| crystal | symmetry | system | experiment | functional | remark | result |
|---|---|---|---|---|---|---|
| NiSi2 | Fm-3m | - | - | revPBE | - | DOS within ~0.2 eV of E$_F$ 0.305 states/eV per atom; ⟨v$_F$⟩ 6.905 10⁵ m/s |
| trigonal manganese iron selenide (MnFeSe$_2$) | P$\bar{3}$m1, trigonal | -2.4% uniaxial strain along [0001] | - | optB88-vdW | - | ⟨v$_F$⟩ 2.946 10⁵ m/s; largest local magnetic moment (spin contribution) 3.730 Bohr magnetons |
| trigonal Ga$_3$In$_2$AsN$_6$ | P3m1, trigonal | - | - | PET-OMAD-S (machine-learned potential) | - | modulus of rigidity (Hill average) 45.12 GPa; E$_{Hill}$ 122.4 GPa; second-order elastic constant C$_{11}$ 200.3 GPa; second-order elastic constant C$_{12}$ 141.7 GPa; second-order elastic constant C$_{13}$ 85.28 GPa; second-order elastic constant C$_{33}$ 250.9 GPa |
| monoclinic potassium hexachlorostannate | - | - | K2SnCl6 (P4/mnc): volume 27.61 Å³/atom (diffraction) | PBEsol | - | average volume per atom 28.1 Å^3/atom |
| monoclinic intermetallic Cu$_7$Zn | P2/m, monoclinic | -3% uniaxial strain along [100], other dimensions held | - | r2SCAN | - | DOS within ~0.2 eV of E$_F$ 0.303 states/eV per atom |
| SnGe2Si3N8 | Pm | - | - | PBE | - | average volume per atom 12.2 Å^3/atom |
| trigonal InBN$_2$ | P3m1, trigonal | - | - | MACE-MPA-0 (machine-learned potential) | - | second-order elastic constant C$_{11}$ 74.66 GPa; second-order elastic constant C$_{12}$ 313.8 GPa; second-order elastic constant C$_{13}$ 94.05 GPa; second-order elastic constant C$_{33}$ 472.8 GPa; second-order elastic constant C$_{44}$ 71.82 GPa |
| trigonal ordered InP$_{0.5}$As$_{0.5}$ | P3m1, trigonal | - | - | PBE | doubtful: the gap is so narrow that the bands may be crossed or inverted | calculated lowest direct band-gap energy E$_{dir}$ 0.085 eV |